| formula | space group | system | observed | theory | remark | result |
|---|---|---|---|---|---|---|
| orthorhombic Y12Cu5In | Immm | - | - | Meep, on r2SCAN | - | contrast of the mask's dense lines 95.0 %; mask's difference in best focus between two pitches 12.3 nm |
| rhombohedral CaZr(BO3)2 | R-3 | - | - | r2SCAN with independent particles and HSE06's gap, where absorption reaches 1 per μm | - | photon energy at which absorption reaches 1 per μm 6.38 eV |
| cubic Mg2RuH6 | Fm-3m | start: r²SCAN | - | GW (G0W0 from r2SCAN) | - | computed band gap 4.76 eV |
| monoclinic GaAlS3 | Cc | - | - | r2SCAN+rVV10 | - | density 2.99 g/cm³; energy above competing phases 15 meV/atom; cohesive energy 4.23 eV/atom |
| hexagonal ZrNiIn | P-62c | - | - | r²SCAN | - | energy of formation -0.49 eV/atom |
| tetragonal La3HfPd12 | P4/mmm | - | - | the Boltzmann equation for a metal (on r2SCAN's electron-phonon coupling, with PBEsol's spin-orbit correction) | - | mean free path of electrons at 300 K in r2SCAN, with any correction for spin-orbit coupling 24.4 nm; phonon-limited resistivity at 300 K 11.03 μΩ cm; resistivity at 300 K of a square wire 8 nm wide in r2SCAN, with any correction for spin-orbit coupling 19.2 μΩ cm; Drude lifetime of the electrons at 300 K in r2SCAN, with any correction for spin-orbit coupling 32.2 fs; ratio of the highest to the lowest resistivity by direction in r2SCAN, with any correction for spin-orbit coupling 1.11; phonon-limited resistivity at 300 K along the best direction in r2SCAN, with any correction for spin-orbit coupling 10.67 μΩ cm |
| orthorhombic CaV4O10 | Pmm2 | - | - | Boltzmann equation in the hybrid HSE06 | without scattering by spins | ratio of the best direction's lattice thermal conductivity to the worst's at 300 K by the Boltzmann equation in HSE06 4.08; lattice thermal conductivity in its worst direction at 300 K by the Boltzmann equation in HSE06 1.53 W/(m K); mean lattice thermal conductivity in HSE06 at 300 K 3.89 W/(m K) |
| cubic BaBi3 | Pm-3m | (311) face | - | r2SCAN+rVV10 | - | work function 3.31 eV |
| orthorhombic Zn2TaN3 | Cmc21 | - | - | an optimally tuned hybrid (PBE-based, with a spin-orbit correction) | - | computed excess of the least direct gap over the band gap, by the optimally tuned hybrid 0.07 eV |
| ilmenite-type MgGeO3 | R-3 | temperature: 300, grain: 20, mass of: Mg, mass: 65.4 | - | Boltzmann equation in the hybrid HSE06, with Mg's mass set to 65.4 | - | mean lattice thermal conductivity at 300 K by the Boltzmann equation in HSE06, with one element's mass changed 14.14 W/(m K); lattice thermal conductivity in its best direction at 300 K by the Boltzmann equation in HSE06, with one element's mass changed 14.88 W/(m K); lattice thermal conductivity in its worst direction at 300 K by the Boltzmann equation in HSE06, with one element's mass changed 12.65 W/(m K); ratio of the best direction's lattice thermal conductivity to the worst's at 300 K by the Boltzmann equation in HSE06, with one element's mass changed 1.18; mean lattice thermal conductivity with one isotope of each element at 300 K by the Boltzmann equation in HSE06, with one element's mass changed 14.56 W/(m K); mean width of the phonons, as a share of their frequency, at 300 K by the Boltzmann equation in HSE06, with one element's mass changed 1.39 % |
| monoclinic In4(P2S6)3 | P21/c | - | - | phonons at Γ and the response to a field (r2SCAN+rVV10) | - | static permittivity, as AMSET was given it 10.0; polar phonon's effective energy 26 meV |
| orthorhombic La3BiO6 | Cmcm | - | - | r2SCAN, from the elastic constants | - | longitudinal sound speed of a polycrystal 4.27 km/s; shear sound speed of a polycrystal 2.35 km/s; Debye temperature from the elastic constants 288 K |
| DyAlO3 perovskite | - | - | density = 7.702 g/cm³ (perovskite, from unit-cell volume) | r²SCAN | - | density 7.78 g/cm³; energy above competing phases -9 meV/atom |
| sulvanite Cu3NbS4 | P-43m | - | - | PBEsol, with the gap widened to HSE06's | - | electronic permittivity with the gap widened to HSE06's 5.8; static permittivity with the gap widened to HSE06's 6.0 |
| orthorhombic Tl2Cu2SnTe4 | Fmm2 | - | - | Boltzmann equation in the hybrid HSE06 | - | mean width of the phonons, as a share of their frequency, in HSE06 at 300 K 16.1 % |
| tetragonal HfNbN | P4/nmm | - | - | r²SCAN | - | energy of formation -1.23 eV/atom |
| tetragonal ordered CuIn0.5Al0.5Se2 | I-4 | - | - | HSE06 | - | volume 23.4 Å³/atom |
| NaBaLaWO6 | Pnnn | - | - | harmonic phonons in HSE06 (as a correction to r2SCAN's) | - | highest phonon at Γ without the LO shift by HSE06 850 cm⁻¹; most imaginary phonon (negative, or 0 if there is none) by HSE06 -44 cm⁻¹; lowest optical phonon at Γ (negative if imaginary) by HSE06 -44 cm⁻¹; lowest phonon among the waves that double the cell (negative if imaginary) by HSE06 -14 cm⁻¹; top of the phonon spectrum by HSE06 850 cm⁻¹ |
| tetragonal MgGeAs2 | I-42d | - | - | Boltzmann equation in r2SCAN+rVV10 | - | share of the lattice thermal conductivity that is tunnelling between modes at 300 K by the Boltzmann equation in r2SCAN 1.02 %; ratio of the best direction's lattice thermal conductivity to the worst's at 300 K by the Boltzmann equation in r2SCAN 1.11; lattice thermal conductivity in its worst direction at 300 K by the Boltzmann equation in r2SCAN 14.26 W/(m K); mean width of the phonons, as a share of their frequency, at 300 K by the Boltzmann equation in r2SCAN 0.64 %; mean lattice thermal conductivity at 300 K by the Boltzmann equation in r2SCAN 14.80 W/(m K) |
| zinc-blende BeS | - | - | - | r2SCAN+rVV10, at 300 K with vibrations | - | volume at 300 K with vibrations by r2SCAN 14.52 Å³ per atom |
| La2CrO6 | C2/c | - | - | r²SCAN | - | lattice thermal conductivity in its best direction at 300 K by the Boltzmann equation in r2SCAN 2.62 W/(m K) |
| monoclinic LiFeGe2O6 | C2/c | - | - | HSE06 | - | free path beyond which half of the heat is carried at 300 K by the Boltzmann equation in HSE06 25.8 nm; share of the heat-carrying phonons' scattering that is by four-phonon collisions at 300 K by the Boltzmann equation in HSE06 5.3 % |
| rhombohedral Al2(CN2)3 | R-3c | (10-10) face | - | r²SCAN | - | surface energy 0.66 J/m2 |
| karrooite (MgTi2O5) | Cmcm | - | - | HSE06 | - | lattice thermal conductivity along a at 300 K by the Boltzmann equation in HSE06 10.94 W/(m K); lattice thermal conductivity along b at 300 K by the Boltzmann equation in HSE06 9.15 W/(m K); lattice thermal conductivity along c at 300 K by the Boltzmann equation in HSE06 9.70 W/(m K); free path beyond which half of the heat is carried at 300 K by the Boltzmann equation in HSE06 72.9 nm; mean lattice thermal conductivity with one isotope of each element at 300 K by the Boltzmann equation in HSE06 9.97 W/(m K); share of the heat-carrying phonons' scattering that is by four-phonon collisions at 300 K by the Boltzmann equation in HSE06 7.0 % |
| monoclinic Mg4VO5 | C2/m | - | - | r²SCAN | - | largest atomic moment 2.15 μB; magnetisation 0.00 T; lead of parallel spins over the best other order -182 meV per magnetic atom |
| orthorhombic Y3GaO6 | Cmc21 | - | - | Boltzmann equation in r2SCAN | - | share of the lattice thermal conductivity that is tunnelling between modes at 300 K by the Boltzmann equation in r2SCAN 7.74 %; ratio of the best direction's lattice thermal conductivity to the worst's at 300 K by the Boltzmann equation in r2SCAN 1.66; lattice thermal conductivity in its worst direction at 300 K by the Boltzmann equation in r2SCAN 4.37 W/(m K); mean width of the phonons, as a share of their frequency, in r2SCAN at 300 K 1.8 %; mean lattice thermal conductivity at 300 K by the Boltzmann equation in r2SCAN 5.73 W/(m K) |
| monoclinic ordered CuInTe1.5S0.5 | C2 | - | - | derived from AMSET without the carriers' screening of phonons (r2SCAN's bands fitted to HSE06's, with spin-orbit coupling), and from the phonons' Boltzmann equation (r2SCAN+rVV10) | - | peak figure of merit with holes at 600 K for the lattice scaled from 300 K 0.381 |
| Co2Te3O8 | C2/c | - | highest zone-centre phonon = 756 cm⁻¹ (powder, Raman in a diamond anvil cell) | a learned potential, harmonic, on a structure that the potential relaxed and DFT didn't | - | lowest optical phonon at Γ (negative if imaginary) by a learned potential 59 cm⁻¹; highest phonon at Γ without the LO shift by a learned potential 771 cm⁻¹; lowest phonon among the waves that double the cell (negative if imaginary) by a learned potential 30 cm⁻¹; most imaginary phonon (negative, or 0 if there is none) by a learned potential 0 cm⁻¹; top of the phonon spectrum by a learned potential 777 cm⁻¹; mean phonon frequency by a learned potential 346 cm⁻¹ |
| trigonal ordered Ga0.5Al0.5N | P3m1 | - | - | r²SCAN | - | lattice thermal conductivity along a at 300 K by the Boltzmann equation in r2SCAN 213.26 W/(m K); lattice thermal conductivity along b at 300 K by the Boltzmann equation in r2SCAN 213.26 W/(m K); lattice thermal conductivity along c at 300 K by the Boltzmann equation in r2SCAN 133.14 W/(m K); free path beyond which half of the heat is carried at 300 K by the Boltzmann equation in r2SCAN 528.3 nm; mean lattice thermal conductivity with one isotope of each element at 300 K by the Boltzmann equation in r2SCAN 200.01 W/(m K); share of the heat-carrying phonons' scattering that is by four-phonon collisions at 300 K by the Boltzmann equation in r2SCAN 2.7 % |
| monoclinic KAg3Te2 | C2/m | (001) face | - | r2SCAN+rVV10 | - | ionization energy 3.00 eV |
| As16S17 | P1 | (101) surface | - | r2SCAN+rVV10 | - | surface energy 0.15 J/m2 |
| tetragonal VCo4Zn3 | P4/mmm | - | - | r²SCAN | - | net moment 0.00 μB/atom |